Computed values

crystal & space group & system & theory & remark & ω_max(Γ) [cm^-1] & measured \\
\hline
ordered AlSe₀.₅S₀.₅ & P-6m2, #187 & +2.4% biaxial strain in the (0001) plane, other dimensions held & PBE+D3(BJ) & without LO-TO splitting & 467 & - \\
tetragonal perovskite BTO & - & at 8 GPa & rigid-ion Morse (force field) & doubtful; without LO-TO splitting & 683 & BaTiO3 (P4mm) at ambient pressure: highest zone-centre phonon = 519 cm⁻¹ (polycrystal, Raman) \\